First-principles data

We ran r2SCAN meta-GGA on a (0001) film of MnAu₃ (≈9 Å thick, Au → Cu substitution at the outermost Au sites) and found that its largest local magnetic moment (spin contribution) is 4.498 μ_B. We ran DFT (PBEsol) on a (101̄0)-oriented surface of hexagonal CoO (cobaltous oxide) (No. 186) (film thickness 7.0 Å) (remark: not the ground state) and found that its largest local magnetic moment (spin contribution) is 2.100 μ_B. We ran DFT-LDA on the (010) monoclinic Ca₂MnBiO₆ surface (No. 12) (film thickness 5.6 Å) (remark: not the ground state) and found that its largest local magnetic moment (spin contribution) is 1.896 μ_B. When rhombohedral VMoF₆ (No. 148) is calculated with DFT-LDA, the largest local magnetic moment (spin contribution) is 2.306 μ_B. When rhombohedral CdMnBr₄ (No. 166) is calculated with rev-vdW-DF2, the largest local magnetic moment (spin contribution) is 4.415 μ_B. When L12 CrPd₃ is calculated with HSE06 hybrid DFT, the largest local magnetic moment (spin contribution) is 3.793 μ_B. We ran DFT (PBEsol) on GeCu2O4 (Fddd) and found that its largest local magnetic moment (spin contribution) is 0.549 μ_B. In the lab, GeCu2O4 (I41/amd) shows an ordered moment of 0.89 μB (for Cu, roughly, at 2 K, by neutron diffraction, on a powder). When a (010)-oriented surface of orthorhombic BaMnF₄ (barium manganese tetrafluoride) (No. 36) (film thickness 15.1 Å) is calculated with HSEsol (remark: not the ground state), the largest local magnetic moment (spin contribution) is 4.406 μ_B. When Ba2LaFeO6 (Fm-3m) is calculated with WC (remark: not the ground state), the largest local magnetic moment (spin contribution) is 2.385 μ_B. We ran DFT-LDA on a sheet of monoclinic YFeF₆ (No. 12) (1L nanosheet) and found that its largest local magnetic moment (spin contribution) is 4.278 μ_B. We ran r2SCAN meta-GGA on tetragonal Tl₁₁HgNb₄S₁₆ (No. 119) and found that its largest local magnetic moment (spin contribution) is 0.334 μ_B. We ran r2SCAN+D3(BJ)-ATM on substitutional Mo on the vanadium site (site 1 of 2) in tavorite-type LiPVO₄F (25% Mo substitution) (remark: doubtful: differences from other cells or methods may come from unequal k-meshes, smearings or other settings) and found that its largest local magnetic moment (spin contribution) is 1.937 μ_B. We ran LDA+U on a (0001)-oriented surface of hexagonal AmCl₃ (americium trichloride) (No. 176) (film thickness 8.2 Å) (remark: doubtful: the result may have an error that comes from the set-up or the analysis) and found that its largest local magnetic moment (spin contribution) is 5.745 μ_B. We ran r2SCAN meta-GGA on substitutional Rh on the Li site (site 2 of 2) in hexagonal dilithium peroxide (substituted fraction x = 1/16) and found that its largest local magnetic moment (spin contribution) is 0.347 μ_B. We ran HSE06+D3(BJ) on AgP2VS6 (P2/c) (remark: not the ground state) and found that its largest local magnetic moment (spin contribution) is 1.857 μ_B. We ran DFT (PBEsol) on the (110) monoclinic Ag₂MnCr₂S₆ surface (No. 12) (film thickness 10.1 Å) and found that its largest local magnetic moment (spin contribution) is 2.985 μ_B. We ran DSH on substitutional Hg on the Ga site in orthorhombic Ba₂InGaO₅ (No. 46) (substituted fraction x = 1/4) and found that its largest local magnetic moment (spin contribution) is 0.622 μ_B. When Th3P4-type U₃Sb₄ is calculated with r2SCAN+SOC, the largest local magnetic moment (spin contribution) is 2.082 μ_B and the maximum absolute m_orb over all atomic sites is 1.408 μ_B. In the lab, it shows an ordered moment of 2.36 μB (Th3P4 type, for U, U5-6 sites, net moment along [001]). When the (100) tetragonal Ca₂CuFeO₃S surface (No. 129) (film thickness 7.5 Å) is calculated with HISS, the largest local magnetic moment (spin contribution) is 4.078 μ_B. When a (100)-oriented surface of tetragonal UNCl (uranium nitride chloride) (No. 129) (film thickness 11.4 Å) is calculated with PBEsol+SOC, the largest local magnetic moment (spin contribution) is 1.617 μ_B and the maximum absolute m_orb over all atomic sites is 2.641 μ_B. When a sheet of monoclinic CrClBr₂ (No. 12) (1L nanosheet) is calculated with r2SCAN+rVV10+SOC, the largest local magnetic moment (spin contribution) is 3.013 μ_B and the maximum absolute m_orb over all atomic sites is 0.003 μ_B. When hexagonal Fe₃S₄ (triiron tetrasulfide) (No. 176) is calculated with HSE12, the largest local magnetic moment (spin contribution) is 3.909 μ_B. Experimentally, Fe3S4 (Fd-3m) has an ordered moment of 3.25 μB (for Fe, 10 K, neutron powder diffraction). We ran DFT-LDA on HfMoZr6O16 (I222) and found that its largest local magnetic moment (spin contribution) is 1.472 μ_B. When monoclinic MnNiV₂O₇ (No. 5) is calculated with HSE06 hybrid DFT (remark: not the ground state; doubtful: it relaxed to a cell whose proportions differ from the given one's by over 8%), the largest local magnetic moment (spin contribution) is 4.353 μ_B and the E_mix (ref. Ni₂V₂O₇ and Mn₂V₂O₇, both C2/m) is -5.312 meV/atom.